First-principles data

r2SCAN run on AlFe6Ge in R-3m, rhombohedral finished: volume per atom = 12 Å³/atom
r2SCAN run on Mg3LaH8 in Pm-3m, cubic finished: volume per atom = 11 Å³/atom
r2SCAN run on CuPt-type AgPd finished: volume per atom = 16 Å³/atom
r2SCAN run on LiFeF3 in Cmc21 finished: volume per atom = 11 Å³/atom
r2SCAN run on Ga2Mo2C in P6_3/mmc, hexagonal finished: volume per atom = 14 Å³/atom
r2SCAN run on Rh3Ge in I4/mcm finished: volume per atom = 14 Å³/atom
PBEsol run on Hf5AgSn3 in P63/mcm finished: volume per atom = 21 Å³/atom
r2SCAN run on CaPdSn in Pnma finished: volume per atom = 23 Å³/atom
r2SCAN run on CoMn3Nb2 in P6_3/mmc, hexagonal finished: volume per atom = 14 Å³/atom
r2SCAN run on Zr2BaF10 in C2/c, monoclinic finished: volume per atom = 15 Å³/atom; vs experiment: volume 14.96 Å³/atom (diffraction)
r²SCAN+rVV10 run on GaBiS3 in P2_1/m, monoclinic finished: volume per atom = 26 Å³/atom
r²SCAN+U run on CrCuTeO6 in P4_2nm, tetragonal finished: volume per atom = 10 Å³/atom